| Compound | Space group | Case | measured | Functional | Remark | Result |
|---|---|---|---|---|---|---|
| Hf2SSe3 | P3m1 | neutral selenium-on-sulfur antisite, supercell size: 24 atoms | undoped Hf2SSe3 (alloy, P-3m1): band gap 1.35 eV (300 K, optical absorption edge) | r2SCAN+D3(BJ) | - | calculated width of the largest electronic gap close to EF 0.733 eV; calculated HOMO-LUMO energy gap ΔEHL 0.733 eV |
| Ga6P3As2Sb | Pmm2 | neutral antimony-on-phosphorus antisite (site 2 of 3), supercell size: 24 atoms | - | HSE | - | calculated width of the largest electronic gap close to EF 1.465 eV; calculated HOMO-LUMO energy gap ΔEHL 1.465 eV |
| Zr3SnO8 | P-43m | Bi substituting for Sn, 1 in 4 | - | r2SCAN+rVV10 | - | calculated width of the largest electronic gap close to EF 2.182 eV; calculated HOMO-LUMO energy gap ΔEHL 0.602 eV |
| Ti3GeO8 | P-4m2 | - | - | OFR2 | - | calculated width of the largest electronic gap close to EF 2.121 eV; calculated HOMO-LUMO energy gap ΔEHL 2.121 eV |
| CuBaP2O7 | P-1 | strontium substituting for barium, 1-in-4 replacement | - | r2SCAN+D4 | - | calculated width of the largest electronic gap close to EF 3.079 eV; calculated HOMO-LUMO energy gap ΔEHL 1.498 eV |
| Pb5SSe2Te2 | C2/m | - | - | HISS+SOC | - | calculated width of the largest electronic gap close to EF 0.235 eV; calculated HOMO-LUMO energy gap ΔEHL 0.235 eV |
| KGeCl3 (potassium germanium chloride) | P21/m | indium substituting for germanium, 1-in-6 replacement | - | GGA-PBEsol | - | calculated width of the largest electronic gap close to EF 1.883 eV; calculated HOMO-LUMO energy gap ΔEHL 0.380 eV |
| YGaO3 | C2/c | - | - | DSH | - | calculated width of the largest electronic gap close to EF 6.601 eV; calculated HOMO-LUMO energy gap ΔEHL 6.601 eV |
| CaWO4 (calcium tungstate) | P2/c | - | - | HSE | - | calculated width of the largest electronic gap close to EF 4.977 eV; calculated HOMO-LUMO energy gap ΔEHL 4.977 eV |
| Al7NAs6 | R3 | magnesium substituting for aluminum (site 1 of 3), 1-in-21 replacement | - | GGA-PBEsol | - | calculated width of the largest electronic gap close to EF 1.172 eV; calculated HOMO-LUMO energy gap ΔEHL 0.000 eV |
| TiZrGe2O8 | Cm | neutral germanium vacancy (5-fold site), supercell size: 36 atoms | - | HSE | doubtful | calculated width of the largest electronic gap close to EF 2.107 eV |
| Ga7P4AsSb2 | Cm | neutral As-on-Sb antisite (site 2 of 2), 28-atom cell | - | HSE | - | calculated width of the largest electronic gap close to EF 1.189 eV; calculated HOMO-LUMO energy gap ΔEHL 1.189 eV |
| La4MnOS6 | P63mc | - | - | DD-RSH-CAM | not the ground state | calculated width of the largest electronic gap close to EF 3.664 eV; calculated HOMO-LUMO energy gap ΔEHL 3.664 eV; largest local spin magnetic moment μ_spin 4.608 μ_B |
| cubic cesium sodium bismuth chloride | - | oxygen substituting for chlorine, 1-in-18 replacement | undoped Cs2NaBiCl6 (Fm-3m): optical gap 3.42 eV (UV-vis absorption) | r²SCAN | - | calculated width of the largest electronic gap close to EF 3.271 eV; calculated HOMO-LUMO energy gap ΔEHL 0.567 eV |
| Ge3PO4F3 | P1 | - | - | TPSSh | - | calculated width of the largest electronic gap close to EF 5.171 eV; calculated HOMO-LUMO energy gap ΔEHL 5.171 eV |
| Cd5ZnS5Te | Cm | neutral S vacancy (site 5 of 5), 36-atom cell | - | evGW0@PBEsol | - | calculated width of the largest electronic gap close to EF 1.571 eV; calculated HOMO-LUMO energy gap ΔEHL 1.571 eV |